Simulation summary

When a (100)-oriented surface of AlGaN2 (Pmn21, no. 31) (film 7.9 angstroms in thickness) is calculated with LDA, the VBM depth below vacuum is 6.02 eV.
When a 2D sheet of La2GeBr2 (R-3m, no. 166) (1 layer thick) is calculated with rev-vdW-DF2, the VBM depth below vacuum is 4.89 eV.
We ran PBEsol on CdMgAl4O8 (F-43m) and found that its formation energy per atom is -2.80 eV atom⁻¹.
We ran PBEsol on a neutral Sn-on-S antisite defect (SnS) in SnGeSSe (R3m, no. 160) (periodic cell with 28 atoms) and found that its average nearest-neighbor outward relaxation at the defect site is 0.056 Å and its maximum atomic displacement in the host lattice is 0.130 Å.
We ran PBE on a (110)-oriented surface of CaF2-type cobalt disilicide (film 9.5 angstroms in thickness) and found that its electron work function is 4.84 eV. Experimentally, CoSi2 (Fm-3m) has a work function of 4.4 eV.
When a neutral Nb vacancy (6-fold site) in Zr2Nb3SiCN3 (Cm) (30-atom cell) is calculated with r2SCAN, the density of states within about 0.4 eV of the Fermi energy is 0.362 states/eV per atom.
When ZnGa (Fmm2, no. 42) is calculated with PBE, the average volume per atom is 18.1 Å³/atom.
When a (111)-oriented surface of NiSi2 (nickel disilicide) (Fm-3m, no. 225) (film 9.4 angstroms in thickness) is calculated with PBE, the mean nearest-neighbor separation is 2.330 Å, the vertical distance between the film's topmost and bottommost nuclei is 7.612 Å and the smallest interatomic separation is 2.320 Å.
When rutile-type silica is calculated with non-SCC DFTB (tight binding), the average volume per atom is 7.5 Å³/atom. Experiment gives it a volume of 7.75 Å³/atom (diffraction).
When TiZr3N2 (Amm2, no. 38) is calculated with PET-OMat-S (machine-learned potential) (remark: without LO-TO splitting), the highest-frequency Γ mode without LO–TO splitting is 508 cm^-1.
When AlGaSb2 (P-4m2, no. 115) is calculated with PBEsol, the average volume per atom is 28.9 Å³/atom.
We ran PET-OMat-S (machine-learned potential) on VTiSi4 (Amm2, no. 38) and found that its incompressibility is 142 GPa.
We ran MACE-MPA-0 (machine-learned potential) on a neutral C vacancy (next to 1 Ga and 3 Nb) in GaNbC2 (P63mc) (32-atom cell, from the pure elements) and found that its energy of formation is 0.58 eV.
We ran PBE on a (10-10)-oriented surface of MnNb (R-3m, no. 166) (film 5.2 angstroms in thickness) (remark: doubtful) and found that its density of states within about 0.2 eV of the Fermi energy is 1.249 states/eV per atom.
We ran PBEsol on the (010) surface of SrF2 (Pnma) (3.8 Å film) and found that its VBM depth below vacuum is 8.41 eV. In experiments on SrF2 (Fm-3m), the ionisation energy is 10.96 eV (printed as work function, counted from valence band top).
We ran PBEsol on the (001) surface of orthorhombic BaCl2 (Pnma) (4.7 Å film) and found that its specific surface energy is 0.19 J m⁻².
When a (100)-oriented surface of AgTi (P4/nmm, no. 129) (film 4.3 angstroms in thickness) is calculated with r2SCAN, the electron work function is 3.82 eV.
When a (10-10)-oriented surface of wurtzite gallium antimonide (film 14.9 angstroms in thickness) is calculated with LAK, the electron affinity is 3.84 eV. Measurements on GaSb (zinc blende, F-43m) find an electron affinity of 4.06 eV.
When substitutional Li on the Na site (LiNa) in LuNaO2 (I41/amd, no. 141) (1 in every 8 substituted) is calculated with r2SCAN, the computed width of the largest electronic gap close to E_F is 4.995 eV and the computed HOMO-LUMO gap is 4.995 eV.
When AlInS3 (R32, no. 155) is calculated with WC, the hole effective mass (harmonic mean over directions) is 0.655 m0.
We ran HSE06 on Al2AsP (P-4m2, no. 115) and found that its computed bandgap energy is 1.90 eV.
We ran PBE on Ga2RuLi (Fm-3m, no. 225) and found that its average volume per atom is 14.0 Å³/atom. When Ga2RuLi (Fm-3m) is measured, the volume is 14.03 Å³/atom (diffraction).
When TiAs2 (titanium diarsenide) (Pnnm, no. 58) is calculated with PET-MAD-S 1.6 (machine-learned potential), the formation energy per atom is -0.69 eV atom⁻¹.
We ran vdW-DF-cx on RbNiCl3 (P63/mmc) (remark: not the ground state) and found that its largest single-site spin moment (m_max) is 1.423 μ_B. As measured, it has an ordered moment of 1.3 μB (for Ni, neutron diffraction).